DFT results

r2SCAN predicts that the (010) face of Ti4HfN5 [Immm] (thickness t = 8.6 Å) has a surface energy σ of 1.58 J/m2.
HSE06 predicts that the neutral ytterbium vacancy in Zn2YbAs2 [P-3m1] (simulation box of 30 atoms) (remark: doubtful) has an electronic DOS in a window of about ±0.4 eV centered on the Fermi energy of 0.356 states/eV per atom.
r2SCAN+rVV10+SOC predicts that the (100) face of Ir2BaAs2 [I4/mmm] (thickness t = 8.1 Å) has a computed band gap of 0.00 eV.
r2SCAN+D3(BJ) gives indium on the gallium site in GaCuBe2Te4 [I-42m] (1/4 substitution) (remark: doubtful: it includes the strain energy of another functional's geometry) a substitutional energy of 0.13 eV.
LDA predicts that SnGe3Si9C [Cm] (remark: doubtful: it includes the strain energy of another functional's geometry) has a formation energy from the elements of 0.16 eV atom⁻¹.
r2SCAN gives CdBaOPo [P63mc] a volume of 29.7 Å3/atom.
BEEF-vdW gives copper on the magnesium site (site 3 of 3) in AlPt3Mg2 [Cmmm] (1/12 substitution) a substitutional energy of 0.93 eV.
PBEsol gives the (100) face of Sn4AuRb3 [Pmmn] (thickness t = 14.1 Å) an electron affinity of 2.63 eV.
TM gives HfTa3V8 [P3m1] an electronic DOS in a window of about ±0.4 eV centered on the Fermi energy of 1.264 states/eV per atom.
HSE06 predicts that NaMnSi2O6 [C2/c] has a unit cell dimension a of 9.506 Å, a length of lattice vector b of 8.620 Å and a c-axis lattice parameter of 5.382 Å. As measured, it has a = 9.513, b = 8.621, c = 5.354 Å (295 K, on the paper's own axes).
BEEF-vdW predicts that the (010) surface of Au7Zn2Ga2 [Imm2] (18.5 Å film) (remark: doubtful: it includes the strain energy of another functional's geometry) has a surface energy σ of 0.49 J/m2.
r2SCAN+D4 gives the (100) face of Zn2Hg2CdSe5 [I-4m2] (thickness t = 6.3 Å) an electron affinity of 4.21 eV.
HSE06 predicts that the (100) surface of Cs2CuBrCl6 [I4/mmm] (11.2 Å film) has a valence band maximum below the vacuum level of 7.39 eV.
r2SCAN+SOC gives hafnium on the titanium site (site 3 of 5) in Al2V3Ti5N6 [P3m1] (Hf doping level: 5%) an electronic DOS in a window of about ±0.4 eV centered on the Fermi energy of 0.512 states/eV per atom.
r2SCAN predicts that a neutral Co-on-Fe antisite (6-fold site) in FeCo2 [R3m] (24-atom cell, Fe-rich) (remark: doubtful: it includes the strain energy of another functional's geometry) has a ΔE_f of -0.16 eV.
HSE12s gives Cu2NiMn [I4/mmm] a magnetization M of 1.24 μB per atom.